Simulation summary

crystal, symmetry, system, theory, theoretical electronic band gap [eV], measured
4H-GeC, P63mc, -1% biaxial strain in the (0001) plane, hybrid DFT (HSE06), 3.1, -
Pd2LaP2, I4/mmm, -, AM05, 0.0, -
ReMoS4, -, "sheet, +2% biaxial strain in its plane", WC, 0.0, -
ordered BaZr0.5Ti0.5O3, P4/mmm, -, PBE0, 4.6, "BaZr0.5Ti0.5O3 (alloy, Pm-3m): band gap = 3.3 eV (diffuse reflectance)"